* C13H10N4S5 (C2, No. 5): r2SCAN+D3(BJ) calculated band gap 0.63 eV
* CoSc2As (Amm2, No. 38), -1.2% biaxial strain parallel to (010): DFT (r2SCAN) density of states within about 0.2 eV of the Fermi level 0.740 states/eV per atom, mean Fermi velocity 2.172 10⁵ m/s, energy relative to the unstrained cell 3.151 meV/atom, mean in-plane stress, positive in tension -2.204 GPa
* Hg3ZnS4 (R3m, No. 160): DFT (PBEsol) volume 23.9 Å³/atom
* CoSn2 (cobalt distannide) (I4/mcm, No. 140): BEEF-vdW density of states within about 0.2 eV of the Fermi level 0.493 states/eV per atom
* Lu4Sb2BiAs (R-3m, No. 166), ordered R-3m structure with 40% unlike-atom pairs: DFT (r2SCAN) density of states within about 0.4 eV of the Fermi level 0.138 states/eV per atom
* C5FeO5 (C2/c), at 1 GPa: HSE06+D3 volume 14.6 Å³/atom [experiment: C5FeO5 (C2/c) at ambient pressure: volume 16.01 Å³/atom (diffraction)]
* magnesite (MgCO3) (R-3c): DFT (PBEsol) static dielectric constant 6.8 [experiment: static permittivity 8.1 (298 K)]
* Mg2Sn5Se3Te4 (Imm2, No. 44): DFT (r2SCAN) calculated band gap 0.35 eV